Calculated properties

AgYS2 (space group R-3m) / r2SCAN meta-GGA / εs 25.2
chalcopyrite silver gallium disulfide (space group I-42d) / r2SCAN+rVV10 / εs 8.9 [measured: static permittivity 8.41 (average over crystal directions)]
LiHgS (space group I4/mmm) / r2SCAN meta-GGA / εs 5.3
CsHfO(AsO4) (space group Pna21) / r2SCAN meta-GGA / εs 10.7
NaLuF4 (space group P21/c) / r2SCAN meta-GGA / εs 8.1
SnIBr (space group Pnma) / r2SCAN+rVV10 / εs 29.9
RbLiTiO3 (space group Cmcm) / DFT (PBEsol) / εs 13.8
K2SiAs2 (space group Ibam) / r2SCAN+rVV10 / εs 9.3
ordered CsGeBr1.5Cl1.5 (space group P3m1) / r2SCAN+rVV10 / εs 7.8
BaHPO3 (space group R3m) / r2SCAN+rVV10 / εs 9.4
LiRaF3 (space group Pm-3m) / HSE06 hybrid DFT / εs 15.9
CsBi5Te8 (space group C2/m) / r2SCAN+rVV10 / εs 50.0
LiRaCl3 (space group I4/mcm) / r2SCAN meta-GGA / εs 13.1
CaInF3 (space group R3m) / r2SCAN meta-GGA / εs 10.7
MgPtO3 (space group R3c) / r2SCAN meta-GGA / εs 11.4
double perovskite Cs2AgInF6 (space group Fm-3m) / r2SCAN meta-GGA / εs 8.0